Simulation summary

r²SCAN+D3 run on GaCoFe2 (space group F-43m) finished: V/N = 12 Å³ per atom; vs expt.: GaCoFe2 (Fm-3m): volume 11.99 Å³/atom (diffraction)
AM05 run on Ga4Pb4GeS12 (space group P-421c) finished: V/N = 24 Å³ per atom; vs expt.: volume 23.43 Å³/atom (293 K, diffraction)
r²SCAN+rVV10 run on Pd2TiIn (space group Fm-3m) finished: V/N = 16 Å³ per atom
AM05 run on KH3Se2O6 (space group Pbcn) finished: V/N = 15 Å³ per atom
LDA run on MgNb2O6 (space group Pbcn) finished: V/N = 11 Å³ per atom; vs expt.: volume 11.31 Å³/atom (diffraction)
r2SCAN run on matlockite-type strontium fluorochloride (space group P4/nmm) finished: V/N = 20 Å³ per atom; vs expt.: volume 19.74 Å³/atom (diffraction)
B3LYP run on D019 Mn3Ge finished: V/N = 16 Å³ per atom
PBE run on lithium hydroxide (LiOH) (space group P4/nmm) finished: V/N = 10 Å³ per atom; vs expt.: volume 9.08 Å³/atom (diffraction)
HSE06 run on B19 PtTi finished: V/N = 15 Å³ per atom; vs expt.: PtTi (Pm-3m): volume 16.26 Å³/atom (diffraction)
BEEF-vdW run on Heusler AlZrPd2 finished: V/N = 17 Å³ per atom
AM05 run on tetragonal TlInTe2 (space group I4/mcm) finished: V/N = 32 Å³ per atom; vs expt.: volume 32.28 Å³/atom (diffraction)
HSE06+D3 run on Ag2RbSbS4 (space group P3221) finished: V/N = 26 Å³ per atom; vs expt.: volume 26.49 Å³/atom (diffraction)
r2SCAN run on Cu2SnS3 (space group Cc) finished: V/N = 20 Å³ per atom; vs expt.: volume 20.06 Å³/atom (293 K, diffraction)
r²SCAN+rVV10 run on InKSe2 (space group C2/c) finished: V/N = 31 Å³ per atom; vs expt.: volume 31.17 Å³/atom (diffraction)
vdW-DF-cx run on V2CuS4 (space group Fd-3m) finished: V/N = 16 Å³ per atom
r²SCAN+D4 run on rhodium(III) sulfide (Rh2S3) (space group Pbcn) finished: V/N = 16 Å³ per atom; vs expt.: volume 15.54 Å³/atom (diffraction)